Q: What does DFT-r2SCAN give for SiTeS [I2_12_12_1]?
A: The lattice thermal conductivity at room temperature, averaged over x, y and z is 4.302 W m-1 K-1 and the isotropic average of the lattice thermal conductivity tensor at room temperature in the absence of isotopic disorder is 4.405 W m-1 K-1.

Task: estimate the PET-MAD-S 1.6 (machine-learned potential) result for SiGe [P-6m2].
Answer: lattice thermal conductivity at room temperature, averaged over x, y and z 83.09 W m-1 K-1, lattice thermal conductivity κ⊥ (normal to c) at room temperature 91.56 W m-1 K-1, phonon thermal conductivity along the c-axis at room temperature 66.17 W m-1 K-1 and isotropic average of the lattice thermal conductivity tensor at room temperature in the absence of isotopic disorder 97.30 W m-1 K-1

Task: estimate the PET-MAD-S 1.6+D3(BJ) (machine-learned potential) result for ordered Zr0.5Ti0.5SiO4 [I-4m2].
Answer: lattice thermal conductivity at room temperature, averaged over x, y and z 10.91 W m-1 K-1, lattice thermal conductivity κ⊥ (normal to c) at room temperature 10.28 W m-1 K-1, phonon thermal conductivity along the c-axis at room temperature 12.16 W m-1 K-1 and isotropic average of the lattice thermal conductivity tensor at room temperature in the absence of isotopic disorder 11.01 W m-1 K-1

Q: What does DFT-r2SCAN give for Ga3P2Sb [I-4m2] (+0.8% isotropic strain within the (001) plane)?
A: The lattice thermal conductivity at room temperature, averaged over x, y and z is 27.52 W m-1 K-1, the lattice thermal conductivity κ⊥ (normal to c) at room temperature is 31.41 W m-1 K-1 and the isotropic average of the lattice thermal conductivity tensor at room temperature in the absence of isotopic disorder is 28.55 W m-1 K-1.

Task: estimate the PET-MAD-S 1.6 (machine-learned potential) result for CaB2C2 [I4/mcm].
Answer: lattice thermal conductivity at room temperature, averaged over x, y and z 30.75 W m-1 K-1, lattice thermal conductivity κ⊥ (normal to c) at room temperature 38.88 W m-1 K-1, phonon thermal conductivity along the c-axis at room temperature 14.47 W m-1 K-1 and isotropic average of the lattice thermal conductivity tensor at room temperature in the absence of isotopic disorder 34.02 W m-1 K-1

Task: estimate the DFT-PBEsol result for MgHg4Se3Te2 [R3m] (remark: doubtful: two programs disagree under PBEsol; metallic, and in good metals electrons carry most of the heat; the lattice part leaves out scattering by electrons, so may be too high).
Answer: lattice thermal conductivity at room temperature, averaged over x, y and z 0.993 W m-1 K-1, lattice thermal conductivity κ⊥ (normal to c) at room temperature 1.189 W m-1 K-1 and isotropic average of the lattice thermal conductivity tensor at room temperature in the absence of isotopic disorder 1.000 W m-1 K-1

In experiments on CdSe (P63mc), the thermal conductivity is 9 W/(m K) (295 K).
Q: What does PET-OMat-S (machine-learned potential) give for zinc-blende CdSe [F-43m]?
A: The lattice thermal conductivity at room temperature, averaged over x, y and z is 10.33 W m-1 K-1 and the isotropic average of the lattice thermal conductivity tensor at room temperature in the absence of isotopic disorder is 10.64 W m-1 K-1.

Measurements on BN (cubic, F-43m) find a thermal conductivity of 6 W/(cm K), or 600 W/(m K) (polycrystal). Measurements on BN (h-BN, P63/mmc) find a thermal conductivity of 602 W/(m K) (in the basal plane, 298 K, trilayer, uncertainty 247). Measurements on BN (hexagonal, P63/mmc) find a thermal conductivity of 3 W/(m K) (along c, approximate value).
Q: What does DFT-PBEsol give for wurtzite boron nitride?
A: The lattice thermal conductivity at room temperature, averaged over x, y and z is 706.5 W m-1 K-1, the lattice thermal conductivity κ⊥ (normal to c) at room temperature is 722.3 W m-1 K-1, the phonon thermal conductivity along the c-axis at room temperature is 674.8 W m-1 K-1 and the isotropic average of the lattice thermal conductivity tensor at room temperature in the absence of isotopic disorder is 1313 W m-1 K-1.